Computed values

| crystal | space group | case | functional | remark | result | experiment |
|---|---|---|---|---|---|---|
| delafossite YCuO<sub>2</sub> | #166 | +3% biaxial strain in the (0001) plane | OFR2 | - | hole mass (harmonic mean over directions) 1.657 m_e | - |
| CH<sub>6</sub>BF<sub>4</sub>N<sub>3</sub> | #160 | - | mTASK | - | mean electron mass 3.35 m_e | - |
| CVMo | P3m1 | - | PET-OMat-S (machine-learned potential) | - | energy of formation -0.32 eV/atom | - |
| barium indium oxide (Ba<sub>3</sub>In<sub>2</sub>O<sub>6</sub>) | #139 | -0.75% uniaxial strain along [100] | PBEsol | - | volume 17.1 Å³/atom | unstrained Ba3In2O6 (I4/mmm): volume 17.33 Å³/atom (diffraction) |
| barium zirconium nitride (BaZrN<sub>2</sub>) | #166 | - | LDA | - | elastic constant C13 80.68 GPa; elastic constant C33 363.9 GPa; elastic constant C44 88.64 GPa; Poisson's ratio (Hill average) 0.238; longitudinal speed of sound in a polycrystal 6.491 km/s; transverse speed of sound in a polycrystal 3.806 km/s | - |
| intermetallic Y<sub>2</sub>PdCu<sub>3</sub>Ga<sub>4</sub> | #115 | - | PBEsol | - | energy of formation -0.56 eV/atom | - |
| TiPt3Cu2 | Cmmm | - | BEEF-vdW | - | volume 14.6 Å³/atom | - |
| Cu3AgCd2Si2Se4Te4 | C2 | on the lattice of Cu3AgCd2Si2S4Te4 | PBEsol | - | mean electron mass 0.09 m_e | - |
| tungsten(IV) selenide | #187 | +3% biaxial strain in the (0001) plane, other dimensions held | TM | - | mean electron mass 0.44 m_e | - |
| rock-salt CaO | Fm-3m | -1.2% biaxial strain in the (110) plane | PBEsol | - | hole mass (harmonic mean over directions) 0.843 m_e; energy relative to the unstrained cell 3.389 meV/atom; mean in-plane stress, positive in tension -3.088 GPa | - |
| Pb<sub>2</sub>CoTeO<sub>6</sub> | #148 | +3.6% uniaxial strain along [0001] | r²SCAN | - | computed band gap 1.43 eV | - |
| beta-BBO (barium metaborate) | - | -2% uniaxial strain along [0001] | PBEsol | - | energy relative to the unstrained cell 0.802 meV/atom; uniaxial stress, positive in tension -0.976 GPa | - |
| titanium niobium selenide (TiNb<sub>3</sub>Se<sub>8</sub>) | #164 | - | r²SCAN+rVV10 | - | reflectance at 589 nm 25.77 %; refractive index at 589 nm 1.868; extinction coefficient at 589 nm 1.357; refractive index at 193 nm 1.486; extinction coefficient at 193 nm 1.760 | - |
| intermetallic Mo<sub>2</sub>NbW<sub>5</sub> | #65 | - | PET-MAD-S 1.6 (machine-learned potential) | - | energy of formation -0.01 eV/atom | - |
| La<sub>2</sub>Bi<sub>4</sub>O<sub>8</sub>BrCl | #139 | - | PBEsol | - | energy of formation -2.08 eV/atom | - |
| rubidium niobium chloride (Rb<sub>2</sub>NbCl<sub>6</sub>) | #225 | - | PBEsol | - | density of states within about 0.2 eV of the Fermi level 1.064 states/eV per atom; shear modulus (Hill average) 7.47 GPa; Young's modulus (Hill average) 19.04 GPa; elastic constant C11 21.06 GPa; elastic constant C12 10.54 GPa; elastic constant C44 9.45 GPa | - |
| In<sub>4</sub>Al<sub>2</sub>P<sub>5</sub>As | #156 | -1.6% biaxial strain in the (0001) plane | HSEsol | - | computed smallest direct gap 1.457 eV | - |
| anhydrous magnesium chloride | - | 2D sheet | LDA | - | mean electron mass 0.38 m_e | - |
| CsZn2I5 | C2 | - | r²SCAN | - | mean electron mass 0.40 m_e | - |
| cadmium lead telluride (Cd<sub>4</sub>PbTe<sub>5</sub>) | #166 | - | r²SCAN | doubtful | density of states within about 0.2 eV of the Fermi level 0.235 states/eV per atom | - |
| intermetallic Cd<sub>3</sub>In<sub>2</sub>Al | #65 | -3.6% biaxial strain in the (001) plane | r²SCAN | - | longest distance from In to its first shell of neighbours 3.607 Å; strain normal to the (001) plane 3.925 % | - |
| Fe2B | I4/mcm | +2.4% biaxial strain in the (001) plane | SevenNet-0 (machine-learned potential) | - | volume 9.2 Å³/atom | unstrained Fe2B (I4/mcm): volume 9.24 Å³/atom (diffraction) |
| As<sub>5</sub>P | - | 2D sheet, +3% biaxial strain in its plane | PBEsol | without LO-TO splitting | top optical phonon 363 cm-1 | - |
| intermetallic Ba<sub>3</sub>Mg<sub>2</sub>Cu<sub>2</sub>Bi<sub>4</sub> | #164 | - | SevenNet-l3i5+D3(BJ) (machine-learned potential) | - | shear modulus (Hill average) 16.34 GPa; Young's modulus (Hill average) 43.53 GPa; elastic constant C11 70.56 GPa; elastic constant C12 38.65 GPa; elastic constant C13 30.75 GPa; elastic constant C33 53.91 GPa | - |